Calculated properties

When MnFeNi6 (P4/mmm) (biaxial ε∥ = -2.4%, (001) plane) is calculated with MEAM (force field), the E(ε) − E(0) is 10.84 meV atom⁻¹ and the mean biaxial stress (tension positive) is -6.691 GPa. When RuGa (Pm-3m) is measured, the volume is 13.64 Å³/atom (diffraction). When B2 RuGa (Pm-3m) is calculated with DFT (PBEsol), the atomic volume is 13.4 Å3/atom. We ran PET-MAD-S 1.6 (machine-learned potential) on HfPdSi (Pnma) (under +1.5% shear between [001] and [010]) and found that its E(ε) − E(0) is 1.078 meV atom⁻¹ and its τ_shear is 1.429 GPa. When Ga5AlP6 (Cm) (+4.5% biaxial strain in the (001) plane) is calculated with MACE-MPA-0 (machine-learned potential), the atomic volume is 22.0 Å3/atom.